DFT results

trigonal S in P3121, No. 152, (11-20) biaxial strain, ε = +2.4%; PBE+D3(BJ); lattice constant a: 4.376 Å; lattice constant c: 4.517 Å; density: 2.189 g/cm³; mean distance to the nearest neighbour: 2.088 Å; shortest distance from S to its first shell of neighbours: 2.088 Å; longest distance from S to its first shell of neighbours: 2.089 Å [observed: unstrained S (S8 molecular solid, Fddd): density = 2.07 g/cm³ (298 K)]
cubic SnZr3 in Fm-3m, No. 225, +3% [111] uniaxial strain; DFT (PBE); density of states within about 0.2 eV of the Fermi level: 1.477 states/eV per atom; mean Fermi velocity: 2.164 10⁵ m/s; energy relative to the unstrained cell: 6.964 meV/atom; uniaxial stress, positive in tension: 3.250 GPa
rhombohedral Sb10Te3 in R-3m, No. 166, +3% (0001) biaxial strain, out-of-plane dimension fixed; DFT (PBEsol); calculated band gap: 0.00 eV
SnO2 in I4/mmm; DFT (PBEsol); density: 2.836 g/cm³; mean distance to the nearest neighbour: 1.919 Å; lattice constant a: 10.63 Å; lattice constant c: 6.249 Å; mean distance from the Sn site to its 4 nearest neighbours: 1.922 Å [observed: SnO2 (cassiterite, P42/mnm): density = 6.99 g/cm³ (pure material)]
orthorhombic VTi3Si2Ge2 in Pmmm, No. 47, (001) biaxial strain, ε = -0.8%; DFT (PBE) (remark: doubtful: the average over energy may be far from the value at the Fermi level itself, and can even change the other way); density of states within about 0.2 eV of the Fermi level: 0.679 states/eV per atom
orthorhombic ordered SrHf0.5Ti0.5O3 in Amm2, No. 38, (001) biaxial strain, ε = -1.6%; DFT (PBEsol) (remark: doubtful); hole mass (harmonic mean over directions): 1.361 m_e
YSc3Ga3N7 in R3m; SCAN; hole mass (harmonic mean over directions): 0.633 m_e
Pt8GeSi7 in Cm; DFT (PBE); density of states within about 0.4 eV of the Fermi level: 0.257 states/eV per atom
tetragonal Ta2N in I41/amd, No. 141; SCAN; calculated band gap: 0.00 eV [observed: Ta2N (phase not stated): band gap = 0 eV (metallic, no gap)]
monoclinic ordered ZnS0.25Se0.5Te0.25 in Cm, No. 8; Stillinger-Weber (force field); shear modulus (Hill average): 33.48 GPa; Young's modulus (Hill average): 88.08 GPa; Poisson's ratio (Hill average): 0.315; longitudinal speed of sound in a polycrystal: 4.930 km/s; transverse speed of sound in a polycrystal: 2.560 km/s; elastic Debye temperature: 297.7 K
Sb4Bi3Br3 in C2/m, at 1 GPa; DFT (PBEsol) (remark: doubtful); density of states within about 0.2 eV of the Fermi level: 0.459 states/eV per atom
arsenopyrite FeAsS; DFT (PBE) (remark: doubtful); lattice constant a: 5.736 Å; lattice constant b: 5.667 Å; lattice constant c: 5.757 Å; density: 6.232 g/cm³; mean distance to the nearest neighbour: 2.253 Å; β of the conventional cell: 112.0 ° [observed: a = 5.761, b = 5.684, c = 5.767 Å (single crystal, 298 K, single-crystal X-ray diffraction, on the paper's own axes), density = 6.07 g/cm³ (arsenopyrite)]